DFT (PBEsol) predicts that CaH$_2$ (#136) has a volume of 15.2 Å³ per atom. Measurements on CaH2 (Pnma) find a volume of 12.23 Å³/atom (293 K, diffraction).
r2SCAN+D3(BJ) gives C$_6$HBr$_2$N$_3$O$_6$ (#5) (at 1.5 GPa) (remark: doubtful) a CBM effective mass of 3.36 m0.